Heusler TiCo$_2$Sn by GGA-PBE => net magnetic moment 0.5 μB per atom [observed: saturation moment per atom 0.5275 μB]
monoclinic LiPO$_2$H$_2$ in C2/m, nanosheet, number of layers: 1 by HSE06@PBE => ionization potential 7.5 eV
trigonal MgCdS$_2$ in P3m1, (11$\bar{2}$0) surface plane, 4.1 Å slab by GGA-PBE => electron affinity 3.5 eV
monoclinic FeC$_2$N$_2$Te$_2$ in C2/m by rev-vdW-DF2 (remark: doubtful) => mean electron effective mass 0.56 electron masses
trigonal Ga$_2$AlN$_3$ in P3m1, (11$\bar{2}$0) surface plane, 4.8 Å slab by WC => calculated band gap 1.3 eV [observed: Ga2AlN3 (alloy, P63mc): band gap 4.09 eV (film, photoluminescence peak)]
corundum-type In2O3 in R-3c, neutral In vacancy, 30-atom cell by GGA-PBE => net spin moment of the cell 3 μB, largest spin moment on one atom 0.535 μB
monoclinic Au$_3$CuSn$_4$ in C2/m, (100) surface plane, 5.4 Å slab by PET-MAD-S 1.6 (machine-learned potential) => surface energy 0.9 J/m²
hexagonal GaS, nanosheet, 4 ML by r²SCAN => calculated smallest direct gap 2.312 eV [observed: bulk GaS (P63/mmc): smallest direct gap 2.83 eV (single crystal, 298 K, peak position, possibly excitonic, reflection peak)]
trigonal Ga$_8$Se$_5$S$_3$ in P3m1, substitutional Zn on the Ga site (site 7 of 8), 1 of 24 replaced by PBE+D3(BJ) => lattice constant a 3.730 Å, lattice constant c 30.99 Å, mean distance from the doped site to its 4 nearest neighbours 2.429 Å, change in volume per atom -0.847 %
SrH$_2$, (111)-cut slab, ~10 Å thick, outermost H replaced by Br by HSE => electron affinity 4.3 eV
trigonal Si$_5$C in P3m1, (11$\bar{2}$0) surface plane, 3.6 Å slab by GGA-PBE => mean distance to the nearest neighbour 2.045 Å, distance between the film's outermost nuclei 2.645 Å, shortest distance between two atoms 1.800 Å
Cu2InAlSe4 in P-3m1, neutral Al vacancy, 32-atom cell, from the pure elements by GGA-PBE (remark: doubtful) => formation energy 3.6 eV
orthorhombic AuIn$_4$ in Ccce, (110) surface plane, 8.6 Å slab by GGA-PBE => work function 3.9 eV
o-HfO$_2$ in Pca2$_1$, (100) surface plane, 5.3 Å slab by GGA-PBE => mean distance to the nearest neighbour 1.992 Å, distance between the film's outermost nuclei 4.536 Å, shortest distance between two atoms 1.975 Å
trigonal Hf$_3$TiAl$_2$C$_2$ in P3m1, substitutional Zr on the Ti site, 1 of 4 replaced by r²SCAN => substitution energy -0.1 eV
Ga4SbAs2P in P-42m by GGA-PBE => highest zone-centre vibration of the computed cell 308.3 cm⁻¹, energy of mixing from Ga4As3P and Ga4Sb3P in the P-43m structure 19.44 meV/atom
Ta3NbC2S4, sheet by r²SCAN (remark: doubtful) => work function 5.6 eV
LuScSiGeO7 in P1 by GGA-PBE => mean distance from Ge to its 4 nearest neighbours 1.762 Å
tetragonal Ge$_2$ZrTiO$_6$ in I4mm by GGA-PBE => mean electron effective mass 0.45 electron masses
InAlPAs in P3m1, Se substituting for As, under +1% of biaxial strain in the (0001) plane (on the ordered crystal's own axes), 11.1% Se by GGA-PBEsol => calculated widest gap near the Fermi level 1.061 eV, calculated gap between filled and empty levels 0.000 eV
cubic Pt in Fm$\bar{3}$m, neutral N interstitial, supercell of 27 atoms by GGA-PBEsol => density of states within about 0.4 eV of the Fermi level 1.231 states/eV per atom
δ-MoN in P6$_3$mc, substitutional O on the N site (site 2 of 2), doped with 12.5% oxygen by r²SCAN => density of states within about 0.4 eV of the Fermi level 0.358 states/eV per atom
monoclinic Sb$_4$Se$_3$Te$_3$ in P2/m, nanosheet, number of layers: 1 by LDA (remark: doubtful) => hole mass (harmonic mean over directions) 0.198 m_e
Sc3B5As7P in Pm by GGA-PBEsol => volume 16 Å³ per atom
trigonal Mg$_2$ZnS$_3$ in P$\bar{3}$m1 by GGA-PBEsol => lattice constant a 3.629 Å, lattice constant c 8.867 Å
hexagonal CoPd in P$\bar{6}$m2, (11$\bar{2}$0) surface plane, 7.9 Å slab by GGA-PBEsol => mean distance to the nearest neighbour 2.430 Å, distance between the film's outermost nuclei 6.861 Å, shortest distance between two atoms 2.322 Å
monoclinic SnGe$_3$Si$_2$N$_8$ in Pm by GGA-PBE => mean distance from Si to its 4 nearest neighbours 1.761 Å
tetragonal Mg$_2$SO in P4/mmm, (110) surface plane, 19.4 Å slab by PBE0@PBE => calculated smallest direct gap 5.100 eV
monoclinic Al$_6$N$_4$AsP in Cm by GGA-PBE => longitudinal speed of sound in a polycrystal 8.428 km/s, transverse speed of sound in a polycrystal 4.795 km/s, elastic Debye temperature 665.4 K
Bi$_2$Sb$_4$Se$_9$, nanosheet by HSE06+D3(BJ) => calculated band gap 1.1 eV
SnSSe, substitutional F on the S site in a sheet, doped with 25% fluorine by LDA (remark: doubtful) => work function 5.4 eV
CsCl-type TlI in Pm-3m, (110) surface, 14.9 Å film by LDA => calculated band gap 1.6 eV [observed: bulk TlI (Cmcm): band gap 2.79 eV]